First-principles data

Task: estimate the optB88-vdW result for the (110) facet of Al-Mn-Cu compound Al₂MnCu [No. 123] (6.0 Å slab).
Answer: work function 4.53 eV

Q: What does GGA-PBEsol give for the (001) surface of WNbSi4 [I41/amd] (8.0 Å film)?
A: The surface energy is 2.38 J/m2.

Task: estimate the GGA-PBEsol result for the (100) surface of HfZrO4 [Pmmn] (5.4 Å film).
Answer: mean distance to the nearest neighbour 2.064 Å, distance between the film's outermost nuclei 3.803 Å and shortest distance between two atoms 2.015 Å

Task: estimate the GGA-PBEsol result for the (110) facet of Mg₄ZnO₅ (magnesium zinc oxide) [No. 87] (14.2 Å slab).
Answer: mean distance to the nearest neighbour 2.042 Å, distance between the film's outermost nuclei 13.35 Å and shortest distance between two atoms 1.941 Å

Task: estimate the GGA-PBE result for γ-MoC [P-6m2].
Answer: energy of formation -0.20 eV/atom
In experiments on MoC (P-6m2), the formation enthalpy is -8.4 kJ/mol (simple hexagonal, 298 K).

Task: estimate the GGA-PBE result for the (110) facet of Ti₃Nb₂N₅ (titanium niobium nitride) [No. 139] (6.4 Å slab) (remark: doubtful: it includes the strain energy of another functional's geometry).
Answer: surface energy 1.27 J/m2

Task: estimate the DFT-LDA result for a nanosheet of ZrTiSe₄ (zirconium titanium selenide) [No. 10] (2L) (remark: doubtful).
Answer: density of states within about 0.2 eV of the Fermi level 0.182 states/eV per atom

Q: What does DFT-LDA give for neutral hydrogen in an interstitial position in Au-Cu-Sn compound Au₃Cu₃Sn₂ [No. 38] (32-site supercell, all Δμ = 0 relative to the elemental phases)?
A: The defect formation energy is 0.49 eV.

Task: estimate the GGA-PBE result for L12 HfIr₃(111) surface (4.5 Å slab).
Answer: work function 4.62 eV

Q: What does r²SCAN give for TiNbC₂ (titanium niobium carbide) [No. 123] (remark: doubtful)?
A: The density of states within about 0.4 eV of the Fermi level is 0.305 states/eV per atom and the energy of mixing from TiC and NbC in the Fm-3m structure is -26.16 meV/atom.

Task: estimate the MACE-MPA-0 (machine-learned potential) result for CGeSi₁₀ [No. 8].
Answer: bulk modulus 73 GPa

Q: What does PET-OMAD-S (machine-learned potential) give for a neutral phosphorus antisite on the gallium site in InGaAlP₃ (indium gallium aluminum phosphide) [No. 156] (24-site supercell, all Δμ = 0 relative to the elemental phases)?
A: The defect formation energy is 2.01 eV.

Task: estimate the GGA-PBE result for an aluminum-on-silicon substitution in A15 trimolybdenum silicide [No. 223] (substitution level 1/8).
Answer: substitution energy 0.22 eV

Q: What does RPBE give for a neutral W-on-Ru antisite in WRu [P-6m2] (36-atom cell, Ru-rich) (remark: doubtful: it includes the strain energy of another functional's geometry)?
A: The defect formation energy is 0.97 eV.

Q: What does GGA-PBE give for Cs2HfF6 [P-3m1]?
A: The lattice constant a is 6.477 Å, the lattice constant c is 5.151 Å, the density is 4.954 g/cm³, the mean distance to the nearest neighbour is 2.277 Å and the mean distance from Cs to its 12 nearest neighbours is 3.290 Å.
Experimentally, it has a = 6.39, c = 5 Å (hexagonal, powder, X-ray diffraction card).

Q: What does GGA-PBEsol give for a neutral vacant tin site in Ge₃Si₂Sn [No. 8] (periodic cell with 30 atoms)?
A: The mean outward shift of the defect site's first shell of neighbours is -0.394 Å and the largest shift of a host atom is 0.622 Å.

Q: What does rVV10 give for the (010) facet of IrPd₂NiGe₂ (iridium palladium nickel germanide) [No. 11] (7.5 Å slab) (remark: doubtful: it includes the strain energy of another functional's geometry)?
A: The surface energy is 1.59 J/m2.

Task: estimate the PBE+D3(BJ) result for Sb2Se3 [Pnma].
Answer: lattice constant a 11.68 Å, lattice constant b 3.990 Å, lattice constant c 11.31 Å, density 6.056 g/cm³, mean distance to the nearest neighbour 2.692 Å and mean spacing of the layers 5.838 Å
In the lab, it shows a = 11.77, b = 3.962, c = 11.62 Å (diffraction, on the paper's own axes) and a density of 5.81 g/cm³ (orthorhombic).

Q: What does GGA-PBEsol give for Al4GaP3As2 [Cm] (remark: doubtful)?
A: The mean electron mass is 0.33 m_e.

Task: estimate the GGA-PBEsol result for gamma-Ge3N4 [Fd-3m].
Answer: lattice constant a 8.230 Å
When it is measured, a = 8.213 Å (powder, X-ray diffraction).

Q: What does r²SCAN give for InGa₂AlO₆ (indium gallium aluminum oxide) [No. 146] (remark: doubtful: it includes the strain energy of another functional's geometry)?
A: The energy of formation is -2.27 eV/atom.

Task: estimate the r²SCAN result for Ru substituting for Co in half-Heusler HfCoBi [F-43m] (1 in 8) (remark: doubtful).
Answer: net spin moment of the cell 0.408 μB and largest spin moment on one atom 0.030 μB

Task: estimate the r²SCAN result for a neutral vacant carbon site (site 4 of 6) in C₂NbSi [No. 156] (48-site supercell, all Δμ = 0 relative to the elemental phases) (remark: doubtful: it includes the strain energy of another functional's geometry).
Answer: defect formation energy 0.45 eV

Task: estimate the PET-MAD-S 1.6 (machine-learned potential) result for GST [No. 8].
Answer: energy of formation -0.05 eV/atom
In experiments on Ge2Sb2Te5 (layered tetradymite-like, P-3m1), the formation enthalpy is -96.16 kJ/mol (298 K, silver-saturated, extrapolated from 455-505 K, EMF of galvanic cells).